{"compound": "Ba₂O₆SnTi", "space_group": "P4/mmm, #123", "system": "+0.5% biaxial strain in the (001) plane", "method": "CHGNet 0.3.0+D3(BJ) (machine-learned potential)", "volume [Å³ per atom]": 13.8}
{"compound": "Co₃PtS₂Si", "space_group": "R-3m, #166", "system": "at 10 GPa", "method": "PET-OMat-S (machine-learned potential)", "volume [Å³ per atom]": 12.6}
{"compound": "VPt2Pd", "space_group": "P21/m", "method": "GGA-PBE", "volume [Å³ per atom]": 14.9}
{"compound": "BiCrO₃", "space_group": "R32, #155", "system": "-1% uniaxial strain along [0001]", "method": "PET-OMat-S (machine-learned potential)", "volume [Å³ per atom]": 13.4, "lab value": "unstrained BiCrO3 (C2/c): volume = 11.77 Å³/atom (80 K, diffraction)"}
{"compound": "rutile O₂Ti", "method": "r²SCAN", "volume [Å³ per atom]": 10.4, "lab value": "volume = 10.41 Å³/atom (diffraction)"}
{"compound": "InN₇Sc₄Y₂", "space_group": "R3m, #160", "system": "+2% biaxial strain in the (11-20) plane", "method": "GGA-PBE", "volume [Å³ per atom]": 13.0}
{"compound": "CdHgTe₂", "space_group": "P3m1, #156", "system": "+1% uniaxial strain along [11-20]", "method": "Stillinger-Weber (force field)", "volume [Å³ per atom]": 34.0}
{"compound": "Ni2GeSi", "space_group": "Pmc21", "system": "+1.5% uniaxial strain along [100]", "method": "MACE-MPA-0 (machine-learned potential)", "volume [Å³ per atom]": 12.9}
{"compound": "C₂SiTi₃", "space_group": "P6₃/mmc, #194", "method": "r²SCAN", "volume [Å³ per atom]": 12.0, "lab value": "volume = 12.06 Å³/atom (diffraction)"}
{"compound": "Nb₂SSe₃", "space_group": "P3m1, #156", "method": "GFN1-xTB (tight binding)", "volume [Å³ per atom]": 17.2}
{"compound": "C₆CrTa₅", "space_group": "C2/m, #12", "method": "optB88-vdW", "volume [Å³ per atom]": 11.0}
{"compound": "LaPb2NbO6", "space_group": "Pmm2", "method": "GGA-PBEsol", "volume [Å³ per atom]": 17.2}
{"compound": "TaWC", "space_group": "C2/m", "system": "-1.2% biaxial strain in the (001) plane", "method": "MACE-MPA-0 (machine-learned potential)", "volume [Å³ per atom]": 13.0}
{"compound": "O₃Pb₂", "space_group": "P2₁/c, #14", "system": "+3.6% uniaxial strain along [100]", "method": "GGA-PBEsol", "volume [Å³ per atom]": 15.6, "lab value": "unstrained O3Pb2 (P21/c): volume = 15.28 Å³/atom (diffraction)"}
{"compound": "AlGaN₂", "space_group": "P3m1, #156", "system": "at 3 GPa", "method": "MACE-MPA-0 (machine-learned potential)", "volume [Å³ per atom]": 11.0}
{"compound": "Cd₂SSe", "space_group": "P4/mmm, #123", "system": "+1.6% uniaxial strain along [001]", "method": "GGA-PBEsol", "volume [Å³ per atom]": 21.3}
{"compound": "GaIn₂Sb₃", "space_group": "I-4m2, #119", "method": "GGA-PBE", "volume [Å³ per atom]": 34.0}
{"compound": "MnNbP", "space_group": "Pnma, #62", "system": "-3% uniaxial strain along [010]", "method": "GGA-PBE", "volume [Å³ per atom]": 13.1}
{"compound": "Ni₄P₄SrZr", "space_group": "C2/m, #12", "system": "at 3 GPa", "method": "SevenNet-l3i5 (machine-learned potential)", "volume [Å³ per atom]": 13.9}
{"compound": "Si₈Ti₅V₃", "space_group": "Cmmm, #65", "system": "+1% uniaxial strain along [001]", "method": "r²SCAN", "volume [Å³ per atom]": 13.8}
{"compound": "Pb₄SSeTe₂", "space_group": "C2/m, #12", "method": "DFT-LDA", "volume [Å³ per atom]": 29.3}
{"compound": "Ag₃CuNi₂Sn₂", "space_group": "P-4m2, #115", "method": "GGA-PBEsol", "volume [Å³ per atom]": 15.4}
{"compound": "Mn₂O₇Ta₂", "space_group": "Fd-3m, #227", "system": "-0.8% biaxial strain in the (001) plane", "method": "GGA-PBE", "remark": "not the ground state", "volume [Å³ per atom]": 12.4}
{"compound": "trigonal Te", "space_group": "P3121", "system": "-3% biaxial strain in the (0001) plane", "method": "PBE+D3(BJ)", "volume [Å³ per atom]": 30.6, "lab value": "unstrained Te (P3121): volume = 33.94 Å³/atom (diffraction)"}